DFT results

| crystal | space group | measured | functional | calculated band gap by HISS [eV] | calculated excess of the least direct gap over the band gap by HISS [eV] |
|---|---|---|---|---|---|
| CuBSeS | Cc | - | HISS | 2.79 | 0.00 |
| ZnGa2GeN4 | I-42m | ZnGa2GeN4 (alloy, P63mc): band gap 3.02 eV | HISS | 3.85 | 0.00 |